Calculated properties

Compound; Symmetry; Case; Theory; Remark; Cell volume per atom [Å³ per atom]; observed
Lu3Ru2Al; #123; -2.4% equibiaxial strain in (001); DFT (PBEsol); -; 18.6; -
Ta3Rh5; Cmmm; +1.2% biaxial strain in the (010) plane; PET-OMat-S (machine-learned potential); -; 15.6; -
Na4HgP2; #166; -; PET-OMAD-S (machine-learned potential); -; 25.9; volume 26.32 Å³/atom (diffraction)
BaAg2ZnSb; #44; -; r2SCAN meta-GGA; -; 25.1; -
Ca2PdCuP2; #187; -; OFR2; -; 18.9; -
Ba4AgAu2Bi; R3m; R3m order with 75% unlike pairs; PET-OMat-S (machine-learned potential); -; 35.8; -
BiInTe3; #160; -; SCAN+rVV10; -; 32.8; -
La8As4Sb3P; I4/mmm; +1.5% uniaxial strain along [001]; SOGGA; -; 30.1; -
Y2Pt2In; #127; -1.5% equibiaxial strain in (001); HSE06 hybrid DFT; -; 21.7; -
Ca2RhO4; I4/mmm; -; r2SCAN meta-GGA; doubtful: two programs disagree under PBEsol; 12.6; -
ordered Cs0.5Li1.5S; #115; -; SevenNet-0 (machine-learned potential); -; 24.3; -
PbGe14Si; P3m1; at 3 GPa; r2SCAN meta-GGA; -; 22.7; -